First-principles data

Zr2RuPtSb2 (R3m, #160) by HSE06 -> calculated minimum direct energy gap 2.03 eV
PbPdBr6 (P42/m) by HSE06 -> calculated minimum direct energy gap 1.70 eV
CaCr2O4 (Fd-3m) by r2SCAN -> calculated minimum direct energy gap 2.75 eV
K2CuNiCl6 (P21/c, #14) by HSE06+D3 -> calculated minimum direct energy gap 2.59 eV, mass density 3.11 g/cm3
NbXeBr5 (P-1, #2) by HSE06 -> calculated minimum direct energy gap 2.53 eV
Sr2MgP2 (Cmc21, #36) by HSE06 -> calculated minimum direct energy gap 2.21 eV
CuBeAs (F-43m) by HSEsol -> calculated minimum direct energy gap 1.94 eV, mass density 5.83 g/cm3, energy relative to competing phases 109 meV/atom
K2Cu2TiS4 (P42/mcm) by HSEsol -> calculated minimum direct energy gap 2.83 eV, mass density 3.28 g/cm3, energy relative to competing phases -67 meV/atom [expt.: band gap 2.04 eV (optical absorption)]
manganese thiochromite (MnCr2S4) (P63mc, #186) by r2SCAN -> calculated minimum direct energy gap 1.40 eV
AlAsO3 (P-31c) by HSE06 -> calculated minimum direct energy gap 5.60 eV
cadmium metaborate (CdB2O4) (Aea2, #41) by r2SCANh -> calculated minimum direct energy gap 5.16 eV, mass density 4.43 g/cm3, energy relative to competing phases 40 meV/atom
Sr2BeN2 (C2/m) by r2SCAN -> calculated minimum direct energy gap 0.99 eV
TlBr2 (I41/a, #88) by HSE06 -> calculated minimum direct energy gap 2.52 eV
Ca2SbSeI5 (C2/m) by HSE06 -> calculated minimum direct energy gap 2.28 eV
BeCdSi2P4 (I-42m) by PBE -> calculated minimum direct energy gap 0.83 eV
Cs2K2Au2O (I4/mmm, #139) by HSE06 -> calculated minimum direct energy gap 1.85 eV
cesium hexafluorozirconate (Cs2ZrF6) (P-3m1, #164) by HSE06 -> calculated minimum direct energy gap 9.27 eV, mass density 4.23 g/cm3, energy relative to competing phases -40 meV/atom
Ra2AcTaO6 (R3, #146) by r2SCANh -> calculated minimum direct energy gap 5.02 eV, mass density 8.88 g/cm3, energy relative to competing phases 102 meV/atom
Cs4CoO2Te (I41/amd, #141) by r2SCAN -> calculated minimum direct energy gap 0.86 eV
BiGaO3 (P4mm, #99) by r2SCAN -> calculated minimum direct energy gap 3.20 eV
Li3Cr3V2S8 (P-3m1, #164) by r2SCAN -> calculated minimum direct energy gap 0.84 eV
Ba3BiMnF5 (R-3m, #166) by r2SCAN+U -> calculated minimum direct energy gap 0.57 eV
LaAgTiO4 (P4/nmm, #129) by HSE06 -> calculated minimum direct energy gap 3.30 eV
Ca5Mn4O10 (C2/m) by r2SCAN+U -> calculated minimum direct energy gap 1.92 eV